{"compound": "orthorhombic La3Si2", "space_group": "Cmmm, No. 65", "method": "r²SCAN", "volume [Å³ per atom]": 29}
{"compound": "tetragonal B2IrMo2", "space_group": "P4/mbm, No. 127", "method": "r²SCAN", "density [g/cm³]": 11.99, "energy above competing phases [meV/atom]": 57, "cohesive energy [eV/atom]": 6.57, "states at Fermi level [per eV per atom]": 0.37}
{"compound": "TlPb3S4", "space_group": "Cmmm", "method": "r²SCAN", "magnetic moment [μB per atom]": 0.0}
{"compound": "kyawthuite (BiSbO4)", "space_group": "C2/c", "method": "r2SCAN, of the electrons alone, at long wavelengths", "refractive index": 2.230, "birefringence": 0.112}
{"compound": "hexagonal B7Ru5", "space_group": "P-6m2, No. 187", "method": "r²SCAN", "density [g/cm³]": 8.49, "energy above competing phases [meV/atom]": 2, "cohesive energy [eV/atom]": 6.59, "states at Fermi level [per eV per atom]": 0.20}
{"compound": "rhombohedral Cs3SbTe3", "space_group": "R3m, No. 160", "system": "temperature: 300", "method": "Boltzmann equation in PET-MAD (on a structure that the potential relaxed and DFT didn't)", "free path beyond which half of the heat is carried at 300 K by the Boltzmann equation in a learned potential [nm]": 5.3}
{"compound": "InTi4N3", "space_group": "P63/mmc", "method": "r²SCAN", "spin polarisation of the current, negative for the minority spin [%]": 0.0, "lowest plasma frequency of any direction [eV]": 1.64, "highest plasma frequency of any direction [eV]": 1.90, "resistivity times mean free path [10⁻¹⁶ Ω m²]": 45.8, "resistivity times mean free path, along the best axis [10⁻¹⁶ Ω m²]": 37.3, "resistivity times mean free path, along the worst axis [10⁻¹⁶ Ω m²]": 51.6}
{"compound": "orthorhombic PtRb2Te2", "space_group": "Immm, No. 71", "method": "r2SCAN, of the electrons alone, at long wavelengths", "birefringence": 1.062, "refractive index": 2.484}
{"compound": "CsRh3PbS2", "space_group": "R-3m", "method": "PBEsol", "lowest plasma frequency of any direction [eV]": 0.47, "highest plasma frequency of any direction [eV]": 2.11, "root-mean-square Fermi velocity [10⁵ m/s]": 2.08, "resistivity times mean free path [10⁻¹⁶ Ω m²]": 36.1, "resistivity times mean free path, along the best axis [10⁻¹⁶ Ω m²]": 24.9, "resistivity times mean free path, along the worst axis [10⁻¹⁶ Ω m²]": 368.6}
{"compound": "monoclinic AgCl4Sc", "space_group": "P2/c, No. 13", "method": "r2SCAN+D4", "formation energy [eV per atom]": -1.9}
{"compound": "orthorhombic Ag2Al", "space_group": "Pnma, No. 62", "method": "r²SCAN", "formation energy [eV per atom]": -0.1}
{"compound": "orthorhombic Cs2CuNbTe4", "space_group": "Fddd, No. 70", "method": "r2SCAN+rVV10", "formation energy [eV per atom]": -0.8}
{"compound": "orthorhombic Ge3Ho3Ru2", "space_group": "Cmcm, No. 63", "method": "r2SCAN+rVV10", "formation energy [eV per atom]": -0.9}
{"compound": "ZnSb2O6", "space_group": "P42/mnm", "method": "r²SCAN", "density-of-states mass of the electrons [mₑ]": 0.25, "electron mass in the lightest direction [mₑ]": 0.23, "electron mass in the heaviest direction [mₑ]": 0.27, "electrons' distance to the next band at their edge [eV]": 2.54, "density-of-states mass of the holes [mₑ]": 7.28, "hole mass in the lightest direction [mₑ]": 1.14}
{"compound": "cubic Ba2BiO6Sc", "space_group": "Fm-3m, No. 225", "method": "G0W0 with the Bethe-Salpeter equation (from r2SCAN)", "calculated optical gap by G0W0 and the Bethe-Salpeter equation [eV]": 3.41, "energy of the lowest direct exciton by G0W0 and the Bethe-Salpeter equation [eV]": 3.41, "calculated binding energy of the exciton that the optical gap counts [eV]": 0.42}
{"compound": "monoclinic ordered Zr0.5Ti0.5Se2", "space_group": "P2/c, No. 13", "lab value": "Zr0.5Ti0.5Se2 (P2/m): volume = 23.13 Å³/atom (diffraction)", "method": "r2SCAN+rVV10", "volume [Å³ per atom]": 24}
{"compound": "tetragonal Ba2O6Sc2Sr", "space_group": "I4/mmm, No. 139", "method": "r²SCAN", "density [g/cm³]": 5.18, "energy above competing phases [meV/atom]": -5, "cohesive energy [eV/atom]": 6.18}
{"compound": "BiSnSbO6", "space_group": "P312", "method": "r²SCAN", "magnetic moment [μB per atom]": 0.0}
{"compound": "LiLu2S3", "space_group": "Immm", "method": "r²SCAN", "density [g/cm³]": 6.57, "energy above competing phases [meV/atom]": 0, "cohesive energy [eV/atom]": 5.28, "states at Fermi level [per eV per atom]": 0.24}
{"compound": "trigonal FO2RbSe", "space_group": "P31, No. 144", "method": "G0W0 from r2SCAN", "least direct gap by G0W0 from r2SCAN [eV]": 6.32, "excess of the least direct gap over the band gap by G0W0 from r2SCAN [eV]": 0.00}
{"compound": "rhombohedral CdK2O6Se2", "space_group": "R-3m, No. 166", "method": "r²SCAN", "density [g/cm³]": 4.16, "energy above competing phases [meV/atom]": -28, "cohesive energy [eV/atom]": 3.67}
{"compound": "Cr2(CN2)3", "space_group": "R-3c", "method": "PBEsol+U", "static dielectric constant": 11}
{"compound": "hexagonal GaInO3", "space_group": "P63/mmc, No. 194", "lab value": "GaInO3 (β-Ga2O3 type, C2/m): band gap = 3.3 eV (approximate)", "method": "HSE06", "calculated least direct gap [eV]": 3.51}
{"compound": "triclinic O6PScSi", "space_group": "P1, No. 1", "method": "PBE0", "calculated band gap [eV]": 7.7}
{"compound": "rhombohedral NaRhTe2", "space_group": "R-3m, No. 166", "method": "r2SCAN+rVV10", "magnetic moment [μB per atom]": 0.0}
{"compound": "LiGeBr3", "space_group": "P1", "method": "r2SCAN+rVV10", "change of the mean refractive index with pressure [10⁻³ per GPa]": 157.88, "largest stress-optic coefficient [per TPa]": 215.8, "largest acousto-optic figure of merit for longitudinal sound [10⁻¹⁵ s³/kg]": 2226.3, "largest Brillouin figure n⁷p²/ρv [10⁻⁹ m² s/kg]": 10205.1}
{"compound": "tetragonal O4Ti3", "space_group": "I4/mmm, No. 139", "system": "compare: mixture", "method": "RPBE", "volume in RPBE [Å³ per atom]": 10.34, "formation energy in RPBE [eV per atom]": -2.562}
{"compound": "cotunnite-type Cl2Sr", "space_group": "Pnma, No. 62", "method": "r2SCAN+rVV10", "magnetic moment [μB per atom]": 0.0}
{"compound": "orthorhombic CaIn4Pd", "space_group": "Cmcm, No. 63", "system": "spin-paired calculation", "method": "r2SCAN+rVV10", "formation energy [eV per atom]": -0.5}
{"compound": "CsICl2", "space_group": "R-3m", "method": "r2SCAN+rVV10 with independent particles and HSE06's gap, where absorption reaches 1 per μm", "remark": "by direct transitions alone, 0.33 eV above the indirect gap", "photon energy at which absorption reaches 1 per μm [eV]": 3.60}
{"compound": "SrAg5In", "space_group": "I-4m2", "method": "r²SCAN", "highest vibration at Γ, without the longitudinal shift [cm⁻¹]": 185, "lowest optical vibration [cm⁻¹]": 62, "frequency of Sr in step with its own copies [cm⁻¹]": 107}
{"compound": "tetragonal BrGd2O4Sb", "space_group": "P4/mmm, No. 123", "method": "r2SCAN+rVV10, calibrated", "isomer shift of ¹²¹Sb [mm/s]": -12.01}